Simulation summary

| Crystal | Space group | Functional | Remark | Result | experiment |
|---|---|---|---|---|---|
| cubic perovskite potassium metatantalate | - | BLYP | - | unit-cell parameter a 4.057 Å | a = 3.98 Å (cubic) |
| Tl2Te3 | Cc | HSEsol | - | unit-cell parameter a 11.866 Å; cell length b 6.671 Å; lattice parameter c 10.225 Å; ∠(a, c) 122.31 ° | - |
| SnTl2S3 | #12 | optB86b-vdW | - | unit-cell parameter a 22.989 Å; cell length b 3.876 Å; lattice parameter c 7.380 Å; ∠(a, c) 93.90 ° | - |
| Pb2RbBr5 | #140 | r2SCAN+D3 | - | unit-cell parameter a 8.416 Å; lattice parameter c 14.500 Å | a = 8.43, c = 14.5 Å (K3_4) |
| CdI2-type manganous iodide | - | r2SCAN0 | - | unit-cell parameter a 4.171 Å; lattice parameter c 7.138 Å | a = 4.146 Å (hexagonal) |
| CaI2 | P-3m1 | r2SCAN0 | - | unit-cell parameter a 4.520 Å; lattice parameter c 7.245 Å | a = 4.48, c = 6.96 Å (diffraction) |
| lawsonite (CaAl2Si2O7(OH)2·H2O) | #63 | r2SCAN+D4 | - | unit-cell parameter a 5.803 Å; cell length b 8.796 Å; lattice parameter c 13.107 Å | a = 5.852, b = 8.797, c = 13.126 Å (296 K, diffraction, on the paper's own axes) |
| cubic BaZrO3 | Pm-3m | revPBE | - | unit-cell parameter a 4.252 Å | a = 4.2 Å (cubic perovskite) |
| wurtzite ZnO | P63mc | DFT (PBEsol) | - | unit-cell parameter a 3.230 Å; lattice parameter c 5.213 Å | a = 3.25, c = 5.21 Å (wurtzite, 300 K) |
| rock-salt ZrN | Fm-3m | B3LYP | - | unit-cell parameter a 4.609 Å | a = 4.567 Å (NaCl type) |
| Ga2EuSe4 | #70 | optB86b-vdW | - | unit-cell parameter a 12.833 Å; cell length b 21.164 Å; lattice parameter c 21.331 Å | a = 12.736, b = 21.336, c = 21.579 Å (diffraction, on the paper's own axes) |
| EuLi2GeS4 | #121 | rVV10 | - | unit-cell parameter a 6.551 Å; lattice parameter c 7.702 Å | a = 6.545, c = 7.696 Å (tetragonal, 173 K) |
| SrHI3O9 | P21/c | RPBE | it relaxed far from the starting structure | unit-cell parameter a 7.530 Å; cell length b 17.236 Å; lattice parameter c 7.816 Å; ∠(a, c) 91.87 ° | - |
| B2 ZnCu | - | DFT (PBEsol) | - | unit-cell parameter a 2.908 Å | a = 2.946 Å (CsCl type) |
| La2O2Te | I4/mmm | SCAN | - | unit-cell parameter a 4.121 Å; lattice parameter c 13.126 Å | a = 4.113, c = 13.08 Å (diffraction) |
| triclinic cupric tungstate | - | B3LYP | - | unit-cell parameter a 4.891 Å; cell length b 4.931 Å; lattice parameter c 6.092 Å; α 86.72 °; ∠(a, c) 78.59 °; lattice angle γ 85.21 ° | a = 4.71, b = 5.845, c = 4.888 Å (on the paper's own axes) |
| MnAl2O4 spinel | Fd-3m | r2SCAN+D3 | D3 may have made this false | unit-cell parameter a 8.170 Å | a = 8.21 Å (cubic normal spinel, 300 K, powder X-ray diffraction) |
| half-Heusler NiTiSb | - | DFT (r2SCAN) | - | unit-cell parameter a 5.921 Å | a = 5.878 Å (diffraction) |
| sinoite (disilicon dinitride oxide) | - | vdW-DF-cx | - | unit-cell parameter a 8.924 Å; cell length b 5.497 Å; lattice parameter c 4.864 Å | a = 8.843, b = 5.473, c = 4.835 Å (diffraction, on the paper's own axes) |
| elemental tantalum | #229 | hybrid DFT (HSE06) | - | unit-cell parameter a 3.306 Å | a = 3.3 Å (bcc, bulk) |
| IrNb3 | #223 | revPBE+D3 | - | unit-cell parameter a 5.080 Å | a = 5.131 Å (A15, 298 K) |
| hexagonal LaBr3 | P63/m | optB86b-vdW | - | unit-cell parameter a 7.926 Å; lattice parameter c 4.504 Å | a = 7.971, c = 4.522 Å |
| SmScO3 | Pnma | DFT-LDA | - | unit-cell parameter a 5.701 Å; cell length b 7.835 Å; lattice parameter c 5.433 Å | a = 5.759, b = 7.963, c = 5.528 Å (orthorhombic perovskite, Pnma setting, powder X-ray diffraction, on the paper's own axes) |
| cerium tritelluride | #63 | DFT-LDA | - | unit-cell parameter a 4.329 Å; cell length b 24.778 Å; lattice parameter c 4.329 Å | b = 26.02 Å (single crystal, X-ray diffraction, on the paper's own axes) |
| YAuGe | P63mc | SCAN | - | unit-cell parameter a 4.373 Å; lattice parameter c 7.420 Å | a = 4.41, c = 7.309 Å (diffraction) |
| gold | - | optB88-vdW | - | unit-cell parameter a 4.160 Å | a = 4.078 Å (fcc) |
| Ga2SnGeS6 | Fdd2 | DFT (PBE) | - | unit-cell parameter a 7.323 Å; cell length b 45.901 Å; lattice parameter c 12.084 Å | a = 7.229, b = 45.366, c = 11.607 Å (298 K, diffraction, on the paper's own axes) |
| galena (lead monosulfide) | #225 | DFT-LDA | - | unit-cell parameter a 5.843 Å | a = 5.93 Å (rock salt, 298 K) |
| ilmenite-type nickel titanium trioxide | - | DFT (r2SCAN) | - | unit-cell parameter a 5.029 Å; lattice parameter c 13.742 Å | a = 5.044, c = 13.819 Å (ilmenite) |
| CaMg2Bi2 | P-3m1 | RPBE | - | unit-cell parameter a 4.844 Å; lattice parameter c 7.836 Å | a = 4.733, c = 7.678 Å (CaAl2Si2 type, trigonal, 300 K, neutron powder diffraction) |
| half-Heusler SnCoTi | - | hybrid DFT (HSE06) | - | unit-cell parameter a 6.002 Å | a = 5.997 Å (diffraction) |
| cubic aluminum monophosphide | - | SCAN | - | unit-cell parameter a 5.469 Å | a = 5.463 Å (cubic) |